Calculated properties

According to r²SCAN, Na2TeBr3Cl3 (space group #8) has a hole mass (harmonic mean over directions) of 2.767 m_e.
At the OFR2 level, Hf4N3 (space group I4/mmm) (on the lattice of Nb4N3) shows a density of states within about 0.2 eV of the Fermi level of 0.439 states/eV per atom.
According to PET-OMat-S (machine-learned potential), Ca2PdRh (space group Fm-3m) has a volume of 21.0 Å³ per atom.
At the HSE level, NaAuGeSe2 (space group #13) shows a calculated band gap of 1.41 eV.
At the DFT-LDA level, LaHgBiO (space group P4/nmm) (remark: without LO-TO splitting) shows a highest zone-center phonon frequency of 363 cm⁻¹.
At the BEEF-vdW level, ordered Ga0.5Al0.5N (space group #156) shows a volume of 11.3 Å³ per atom.
At the HSE level, K2PbSnCl6 (space group #146) shows a calculated band gap of 3.70 eV.
At the MACE-MPA-0 (machine-learned potential) level, HfZrMoNi (space group #99) shows a lowest optical phonon at the zone centre (negative if imaginary) of 80.71 cm⁻¹.
At the PBEsol+SOC level, CuNbGe (space group #139) shows a density of states within about 0.2 eV of the Fermi level of 0.259 states/eV per atom.
At the optB88-vdW level, MgSiN2 (magnesium silicon nitride) (space group #8) shows a calculated smallest direct gap of 2.647 eV. In experiments on MgSiN2 (Pna21), the smallest direct gap is 6.35 eV (film, optical transmittance).
According to HSE12s, LuPdCuSn (space group F-43m) has a bulk modulus of 107 GPa.
At the r²SCAN+D3(BJ)-ATM level, Sr3GeO5 (space group #215) shows a volume of 16.4 Å³ per atom.
At the HISS level, ordered HgS0.25Se0.5Te0.25 (space group #25) shows a volume of 29.3 Å³ per atom.
At the r²SCAN+D3(BJ)-ATM level, BaBiBO4 (barium bismuth oxyborate) (space group #12) shows a formation energy of -2.41 eV per atom.
At the HSE level, ordered AlAs0.5Sb0.5 (space group #156) (biaxially strained by +0.5% in the (0001) plane) shows a calculated smallest direct gap of 0.928 eV.
According to PET-OMat-S (machine-learned potential), Sn3MgSSe3 (space group R3m) has a lowest optical phonon at the zone centre (negative if imaginary) of 39.50 cm⁻¹.
At the r²SCAN level, Zn6S2TeSe3 (space group #1) (+1.5% strain applied along the [001] axis) shows an energy relative to the unstrained cell of 1.314 meV/atom and a uniaxial stress, positive in tension of 1.257 GPa.
According to r²SCAN, SrAg2PbCl6 (space group R-3) (at 3 GPa) has a change in volume of -10.69 %.
According to r²SCAN, Mn3Co4Si (space group #139) has a formation energy of -0.33 eV per atom.
At the WC level, Ca2PtO4 (space group #65) (remark: doubtful: it includes the strain energy of another functional's geometry) shows a formation energy of -2.07 eV per atom.
According to PBEsol+SOC, Hf2CrN (space group #71) (constrained to the Hf2TiN lattice) has a density of states within about 0.2 eV of the Fermi level of 0.766 states/eV per atom, a largest spin moment on one atom of 1.975 μB and a largest orbital moment on one atom, in size of 0.029 μB.
According to GGA-PBEsol, In2GaAsSb2 (space group P3m1) (-1.5% biaxial strain in the (0001) plane) has a lowest optical phonon at the zone centre (negative if imaginary) of 23.48 cm⁻¹.
According to r²SCAN, Sc2RuAl (space group Fm-3m) (on the lattice of Sc2RuCo) has a calculated band gap of 0.00 eV.
According to PBE0, Sn3Ge3Se2Te4 (space group Cm) (remark: doubtful: the cell's symmetry or starting geometry may have kept it from a lower structure) has a calculated band gap of 1.00 eV.
According to r²SCAN, CoBiS (space group #31) has a lowest optical phonon at the zone centre (negative if imaginary) of 86.50 cm⁻¹.
At the GW (G0W0 from r²SCAN) level, BaSr2HfSn2O9 (space group #156) shows a calculated band gap of 5.03 eV.
At the HSE level, La2Co4Bi3As (space group Amm2) (remark: doubtful: the cell isn't fully relaxed) shows a formation energy of -0.47 eV per atom.
According to SG4, Nb8NiRu3 (space group #12) (remark: doubtful: the cell and its end members may not have kept one structure) has an energy of mixing from Nb2Ru and Nb2Ni in the I4/mmm structure of 55.32 meV/atom.
According to r²SCAN, Ba2ZrPdO6 (space group #225) has a mean electronic relative permittivity of 6.428, a long-wavelength refractive index (mean over directions) of 2.535 and a birefringence (extraordinary less ordinary index) of 0.000.
At the r²SCAN level, K2CaGeO4 (space group I-4) shows a mean electron effective mass of 0.45 electron masses.
At the GGA-PBEsol level, CaLa2Zn (space group #123) (biaxially strained by -0.8% in the (100) plane) (remark: without LO-TO splitting) shows a highest zone-center phonon frequency of 144 cm⁻¹.
At the optB88-vdW level, CaYIr2Ga (space group #44) ([001], [100] shear strain component = +3%) shows a density of states within about 0.2 eV of the Fermi level of 0.544 states/eV per atom.